Simulation summary

| formula | space group | case | functional | remark | result | experimental value |
|---|---|---|---|---|---|---|
| PbReSe₄ | P3m1 | at 0.5 GPa | DFT (PBE) | - | electronic DOS in a window of about ±0.2 eV centered on the Fermi energy 0.733 states/eV per atom; spin polarization near EF 20.40 %; largest atomic spin magnetic moment 0.762 μ_B | - |
| TaAsCl | R3m | at 1 GPa | PBE+D3(BJ) | - | electronic DOS in a window of about ±0.2 eV centered on the Fermi energy 0.462 states/eV per atom | - |
| InCuAu₂Sn₂ | Immm | - | r2SCAN meta-GGA | doubtful: it relaxed to a cell whose proportions differ from the given one's by over 8% | electronic DOS in a window of about ±0.2 eV centered on the Fermi energy 0.370 states/eV per atom | - |
| PtNiSi₃ | P3m1 | - | SCAN | - | electronic DOS in a window of about ±0.2 eV centered on the Fermi energy 0.404 states/eV per atom | - |
| LaAuAl3 | I4mm | on the lattice of LaCuAl3 | revPBE | - | electronic DOS in a window of about ±0.2 eV centered on the Fermi energy 0.256 states/eV per atom | - |
| NbMoN2 | P-6m2 | +4.5% shear strain between [0001] and [1-100] | DFT (PBE) | - | electronic DOS in a window of about ±0.2 eV centered on the Fermi energy 0.416 states/eV per atom; E_strained − E_unstrained 16.81 meV per atom; shearing stress 11.39 GPa | - |
| RhCuAl₄ | P4/mmm | - | DFT (PBE) | - | electronic DOS in a window of about ±0.2 eV centered on the Fermi energy 0.472 states/eV per atom | - |
| EuCdZnP₂ | P3m1 | +3% (112̄0) biaxial strain | PW91 | doubtful | electronic DOS in a window of about ±0.2 eV centered on the Fermi energy 0.273 states/eV per atom; spin polarization near EF 85.69 % | - |
| nickel monosilicide (NiSi) | F4̄3m | - | PW91 | - | electronic DOS in a window of about ±0.2 eV centered on the Fermi energy 0.474 states/eV per atom; Fermi velocity averaged over the Fermi surface 8.522 10⁵ m/s | - |
| AgPbAs | P42/mmc | - | DFT (PBEsol) | - | electronic DOS in a window of about ±0.2 eV centered on the Fermi energy 0.251 states/eV per atom; Hill-averaged shear modulus GH 9.01 GPa; E_VRH 25.38 GPa; elastic constant C11 113.2 GPa; elastic constant C12 32.60 GPa; elastic constant C13 34.18 GPa | - |
| TaWC2 | R-3m | - | DFT-LDA | - | electronic DOS in a window of about ±0.2 eV centered on the Fermi energy 0.369 states/eV per atom; Fermi velocity averaged over the Fermi surface 7.595 10⁵ m/s | - |
| La₂CuMg | P4/mmm | - | DFT (PBE) | - | electronic DOS in a window of about ±0.2 eV centered on the Fermi energy 1.161 states/eV per atom; Fermi velocity averaged over the Fermi surface 2.897 10⁵ m/s | - |
| TiMoRu₆ | P6̄m2 | +1.6% (112̄0) biaxial strain | DFT (PBEsol) | - | electronic DOS in a window of about ±0.2 eV centered on the Fermi energy 1.274 states/eV per atom; E_strained − E_unstrained 9.508 meV per atom; mean in-plane stress σ∥ (positive = tensile) 7.261 GPa | - |
| W3Mo | P2/m | +3% shear strain between [001] and [010] | DFT (PBEsol) | doubtful: the differences between the cells may be largely numerical noise or rounding | electronic DOS in a window of about ±0.2 eV centered on the Fermi energy 0.475 states/eV per atom; Fermi velocity averaged over the Fermi surface 7.481 10⁵ m/s | - |
| MnP-type PdGe | Pnma | -2.25% uniaxial strain along [001], other dimensions held | DFT (PBE) | doubtful: the k-mesh, or the interpolation on it, may be too coarse | electronic DOS in a window of about ±0.2 eV centered on the Fermi energy 0.242 states/eV per atom | - |
| R8 Ge | R-3 | - | GFN1-xTB (tight binding) | - | electronic DOS in a window of about ±0.2 eV centered on the Fermi energy 0.090 states/eV per atom; Hill-averaged shear modulus GH 33.97 GPa; E_VRH 85.68 GPa; relative energy E_rel (reference: P63/mmc structure) 148.7 meV per atom; Poisson's ratio (Voigt–Reuss–Hill average) 0.261; Vickers hardness (empirical model) 5.130 GPa | Ge (Fd-3m): shear modulus 54.6 GPa, Young's modulus 138 GPa, Knoop hardness 7.65 GPa; Ge (cubic, Fd-3m): Poisson's ratio 0.278 |
| La | Im-3m | - | DFT (PBEsol) | - | electronic DOS in a window of about ±0.2 eV centered on the Fermi energy 2.779 states/eV per atom; Fermi velocity averaged over the Fermi surface 3.201 10⁵ m/s | - |
| Fe₅CoPtNi | P4/mmm | - | r2SCAN meta-GGA | - | electronic DOS in a window of about ±0.2 eV centered on the Fermi energy 0.791 states/eV per atom; spin polarization near EF -63.79 %; largest atomic spin magnetic moment 2.999 μ_B | - |
| Ta₃V₂N₅ | Amm2 | - | DFT-LDA | - | electronic DOS in a window of about ±0.2 eV centered on the Fermi energy 0.116 states/eV per atom | - |
| TiCoSi | P6̄2m | uniaxial strain ∥ [0001]: +1.5% | DFT (PBE) | - | electronic DOS in a window of about ±0.2 eV centered on the Fermi energy 0.677 states/eV per atom | - |
| YAl2 | Fd-3m | -0.5% biaxial strain in the (001) plane | PW91 | - | electronic DOS in a window of about ±0.2 eV centered on the Fermi energy 0.588 states/eV per atom; E_strained − E_unstrained 0.640 meV per atom; mean in-plane stress σ∥ (positive = tensile) -0.977 GPa | - |
| Cu₂NF | P4̄m2 | under biaxial strain of -2.4% in the (001) plane, other dimensions fixed | DFT (PBE) | - | electronic DOS in a window of about ±0.2 eV centered on the Fermi energy 0.322 states/eV per atom; Fermi velocity averaged over the Fermi surface 3.503 10⁵ m/s; mean in-plane stress σ∥ (positive = tensile) -5.189 GPa | - |
| corundum-type vanadium sesquioxide | - | - | r2SCAN+rVV10 | doubtful | electronic DOS in a window of about ±0.2 eV centered on the Fermi energy 0.582 states/eV per atom; spin polarization near EF 98.79 % | - |
| CaInAs | P6₃/mmc | - | r2SCAN meta-GGA | doubtful | electronic DOS in a window of about ±0.2 eV centered on the Fermi energy 0.471 states/eV per atom | - |